With hybrid DFT (HSE06), we obtain for In2AgLiS4 (space group I-4, tetragonal) (in the LiAgGa2S4 lattice) a theoretical Eg^dir of 2.662 eV.

Calculations on zinc blende magnesia with PET-MAD-S 1.6 (machine-learned potential) yield a cell volume per atom of 11.9 A^3/atom. As measured, MgO (Fm-3m) has a volume of 9.35 Å³/atom (300 K, diffraction).

With DFT (r2SCAN), we obtain for Ca4MgTe4S (space group Immm) a theoretical energy band gap of 2.10 eV.

Calculations on BiKSe2 (space group R3m, rhombohedral) (P = 1.5 GPa) with hybrid DFT (HSE06) yield a theoretical energy band gap of 1.67 eV. When BiKSe2 (R-3m) at ambient pressure is measured, the band gap is 1.09 eV (powder, diffuse reflectance).

Calculations on CrSnO2 (space group P63/mmc) with DFT (r2SCAN) yield a softest optical mode frequency at q = 0 (negative if unstable) of 40.23 cm⁻¹.

Calculations on TiCsO6Cl (space group P312, trigonal) ((0001) in-plane biaxial strain of -1.2%) with DFT (r2SCAN) yield a softest optical mode frequency at q = 0 (negative if unstable) of 39.54 cm⁻¹, a mean electronic dielectric constant ε∞ of 3.589, a mean long-wavelength refractive index of 1.895 and a linear birefringence (e-ray index minus o-ray index) of -0.386.

Calculations on InAu2BS4 (space group I-4, tetragonal) with DFT (PBEsol) yield a density of states N(E) averaged over approximately EF ± 0.4 eV of 0.130 states/eV per atom and a max. Γ phonon freq. (computed cell) of 589.4 cm⁻¹.

With DFT (r2SCAN), we obtain for SrCdO2 (space group R-3m) (remark: doubtful) a direction-averaged lattice contribution to the thermal conductivity at 300 K of 5.703 W/(m·K), a κL perpendicular to c at 300 K of 6.056 W/(m·K), a lattice thermal conductivity κL along c at 300 K of 4.996 W/(m·K) and a direction-averaged lattice contribution to the thermal conductivity at 300 K with every element isotopically pure of 5.755 W/(m·K).